Y2ScBiO6 (space group R3) by GGA-PBE → cell volume per atom 15 Å3/atom
EuCd2As2 (space group P-3m1) by GGA-PBE → theoretical density 6.850 g/cm^3, mean nearest-neighbour (NN) spacing 2.829 Å, lattice parameter a 4.508 Å, unit-cell parameter c 7.253 Å, ⟨d⟩ from the Eu site to its 6 NNs 3.132 Å; vs experimental value: a = 4.441, c = 7.325 Å (trigonal, CaAl2Si2-type, single crystal, 300 K, single-crystal X-ray diffraction)
alpha-GeTe (space group R3m) by PBEsol0 → computed band gap Eg 1.4 eV; vs experimental value: band gap 0.6 eV (distorted rock salt)
AuAlS2 (space group P6_3/mmc) by SevenNet-0 (machine-learned potential) (remark: without LO-TO splitting) → highest-frequency Γ mode without LO–TO splitting 377 1/cm
Pb2TiRuO6 (space group I4/m), under uniaxial strain of +0.8% in the [001] direction by r²SCAN → net spin moment 0.2 μ_B/atom
Zr2MnCoSe2 (space group R3m), -1% isotropic strain within the (0001) plane by GGA-PBE → strain energy Es 2.310 meV per atom, average in-plane normal stress (+ tensile, − compressive) -2.198 GPa
SnGe7Si4 (space group Cm) by MACE-MPA-0 (machine-learned potential) (remark: without LO-TO splitting) → highest-frequency Γ mode without LO–TO splitting 397 1/cm
TaWC2 (space group P4/mmm), +1.5% biaxial strain in the (001) plane by r²SCAN (remark: without LO-TO splitting) → highest-frequency Γ mode without LO–TO splitting 615 1/cm
Al4TeSe2S, sheet, +3% biaxial strain in its plane by DFT-LDA → lowest zone-centre optic mode frequency (negative when imaginary) 55.48 1/cm
Ta3VO10 (space group Pm) by GGA-PBE → ⟨d⟩ from the V site to its 6 NNs 1.950 Å
germanium monoselenide, free-standing 2D crystal, uniaxially strained in-plane by +2%, normal to a shortest lattice vector, remaining dimensions unchanged by HSE → computed Eg (direct) 1.377 eV
ordered WS1.5Se0.5 (space group P-3m1) by r2SCAN+rVV10 → cell volume per atom 19 Å3/atom
hexagonal sodium antimonide (space group P6_3/mmc) by GGA-PBEsol → cell volume per atom 29 Å3/atom; vs experimental value: volume 29.48 Å³/atom (diffraction)
Li4AgInGe2 (space group R-3m) by LDA (VWN) → mean density of states in a window of roughly ±0.2 eV centred on EF 0.320 states/eV per atom
Mg2ZnO3 (space group P-3m1), under uniaxial strain of -0.8% in the [1-100] direction by r²SCAN → cell volume per atom 9 Å3/atom
Nb3SnSe2S6, free-standing 2D crystal by GFN1-xTB (tight binding) → mean density of states in a window of roughly ±0.2 eV centred on EF 0.852 states/eV per atom
BaSrPt10 (space group P6/mmm), +2% biaxial strain in the (0001) plane, other dimensions held by GGA-PBE → mean density of states in a window of roughly ±0.4 eV centred on EF 0.794 states/eV per atom, strain energy Es 14.06 meV per atom, average in-plane normal stress (+ tensile, − compressive) 5.542 GPa
sodium zinc orthosilicate (space group C222_1) by MACE-MPA-0 (machine-learned potential) → lowest zone-centre optic mode frequency (negative when imaginary) 44.48 1/cm
Cd3Ga2SiO8 (space group Cm) by DFT-LDA → cell volume per atom 11 Å3/atom
ordered W0.5Mo0.5S2, free-standing 2D crystal by rSCAN (remark: doubtful: it includes the strain energy of another functional's geometry) → ΔHf -1.0 eV/atom
Eu5Pt2Ga3 (space group Cmcm) by PBE+U → highest spin magnetic moment among all atomic sites 6.800 Bohr magnetons
Ba3ZrNb2O9 (space group P4/mmm) by MACE-MPA-0 (machine-learned potential) (remark: without LO-TO splitting) → highest-frequency Γ mode without LO–TO splitting 603 1/cm
Al2AsSb (space group P3m1), -3% biaxial strain in the (0001) plane, other dimensions held by PET-OMat-S (machine-learned potential) → lowest zone-centre optic mode frequency (negative when imaginary) 32.16 1/cm
Pb3S2Se (space group P-3m1), +0.8% isotropic strain within the (0001) plane by DFT-LDA → ε⊥ (normal to the (0001) plane) -0.853 %
Co3Sn2 (space group R-3m), +1.5% biaxial strain in the (0001) plane by GGA-PBEsol → mean density of states in a window of roughly ±0.2 eV centred on EF 1.197 states/eV per atom, spin polarisation near the Fermi level -47.28 %, highest spin magnetic moment among all atomic sites 0.448 Bohr magnetons, strain energy Es 6.362 meV per atom, average in-plane normal stress (+ tensile, − compressive) 4.636 GPa
BaSrHf2O6 (space group Cmmm) by GGA-PBEsol (remark: doubtful: it includes the strain energy of another functional's geometry) → ΔHf -3.5 eV/atom
Co2AgAl (space group P-6m2) by MACE-MPA-0 (machine-learned potential) → Hill shear modulus 50.90 GPa, Young's modulus (Voigt–Reuss–Hill average) 136.0 GPa, elastic constant C11 225.7 GPa, elastic constant C12 125.1 GPa, elastic constant C13 78.40 GPa, elastic constant C33 230.6 GPa
Fe4RhCo3 (space group P4/mmm), at 9 gigapascals by revPBE → net spin moment 2.2 μ_B/atom
w-boron nitride, under uniaxial strain of -3% in the [11-20] direction by HSE06@PBE → computed Eg (direct) 9.731 eV; vs experimental value: BN (hexagonal layered, P63/mmc): smallest direct gap 6.36 eV (film, 300 K, photocurrent excitation spectroscopy)
ZrSnSe4 (space group P-4m2) by LAK → mean density of states in a window of roughly ±0.2 eV centred on EF 0.111 states/eV per atom
TaWCN (space group Pmm2) by PW91 → mean density of states in a window of roughly ±0.2 eV centred on EF 0.093 states/eV per atom
yttrium indium oxide (space group R32) by GGA-PBEsol → ΔHf -2.6 eV/atom